First-principles data

compound, symmetry, system, method, ΔE_f [eV atom⁻¹], experiment
Y3O4Br, Cmcm, -, r2SCAN, -3.63, -
TiTaSe4, P2/m, -, r2SCAN+rVV10, -1.11, -
Ba2SrTeO6, C2/m, -, r2SCAN, -2.56, -
Bi6Cr2O15, Ccc2, -, r2SCAN+rVV10, -1.60, -
NiTiTeO6, P42nm, -, HSE06, -1.85, -
Ni13Ga9, C2/m, -, r2SCAN, -0.38, -
Ca3Al2N4, C2/c, -, r2SCAN+rVV10, -1.40, -
Hf3TaN2, P63/mmc, -, r2SCAN, -1.27, -
NaZn4As3, R-3m, -, r2SCAN, -0.36, -
Zr18H, R-3m, -, r2SCAN, -0.01, -
KLaAu2Sb2, P-3m1, -, r2SCAN, -0.87, -
HfRhSn, P-62m, -, r2SCAN, -0.76, -
ZrMo2O8, P-31c, -, r2SCAN+rVV10, -2.54, -
cubic SrNbO3, -, -, r2SCAN, -3.09, -
ZrAl, Fm-3m, spin-paired calculation, r2SCAN, 0.03, ZrAl (Cmcm): formation enthalpy = -106 kJ/mol (Knudsen effusion)
Pr2Tb2ScSi4, P21/c, -, r2SCAN, -0.84, -
TiP (titanium phosphide), P63/mmc, -, r2SCAN, -1.31, "formation enthalpy = -282.8 kJ/mol (298 K, relative to red phosphorus)"
Sc2Ir3Al, Cmmm, -, r2SCAN, -1.08, -
RhW7S16, P1, -, HSE06+D3, -0.75, -
CaCd2Te3, Cc, -, r2SCAN+rVV10, -0.86, -
Pb3Si2O7, R-3c, -, r2SCAN, -2.19, -
Li3Ni4SbO8, C2/m, -, r2SCAN+U, -1.65, -
Y2Co, C2/m, -, r2SCAN, -0.05, -
Rh2NbIn, Fm-3m, -, r2SCAN+rVV10, -0.45, -